Calculated properties

Formula	Space group	Theory	Remark	Cell volume per atom [Å³/atom]	measured
UPd2Al3	P6/mmm	r²SCAN	not the ground state	17.7	-
CoAg2Cu2	I4/mmm, tetragonal	DFT-LDA	-	12.8	-
BaCu2InS4	I-42m, tetragonal	SevenNet-0 (machine-learned potential)	-	23.1	-
nickel(II) tungstate	P2/c, monoclinic	HSE	-	10.7	volume 10.65 Å³/atom (diffraction)